Simulation summary

- PbVO5SeF (space group Pbca): r²SCAN length of lattice vector a 8.159 Å, unit-cell parameter b 12.974 Å, cell length c 9.848 Å; vs experiment: a = 8.147, b = 13.026, c = 9.812 Å (293 K, diffraction, on the paper's own axes)
- CsGdHgSe3 (space group Cmcm): r2SCANh calculated band gap 2.43 eV; vs experiment: band gap 2.54 eV (orthorhombic, single crystal, (010) face)
- AlOCl (space group Pmmn): r2SCAN+rVV10 cohesive energy (Ec) 5.33 eV atom⁻¹
- pyrite-type manganese diselenide: BEEF-vdW spin moment per Mn atom 4.24 μ_B; vs experiment: ordered moment 5 μB (cubic, for Mn, 4.2 K)